Computed values

## Au7Sn2 in C2/c, treated as non-magnetic
r²SCAN results
density: 15.64 g/cm³
cohesive energy: 3.39 eV/atom
states at Fermi level: 0.267 per eV per atom

## zinc(II) oxide (ZnO) in P6_222
r²SCAN results
volume: 10.6 Å³/atom
experiment: ZnO (P63mc): volume = 11.90 Å³/atom (293 K, diffraction)

## LaPdSb in F-43m
r²SCAN results
bulk modulus: 83 GPa

## ScHf2N in P2/m
r²SCAN results
density: 10.09 g/cm³
energy above competing phases: 36 meV/atom
cohesive energy: 6.45 eV/atom
states at Fermi level: 0.54 per eV per atom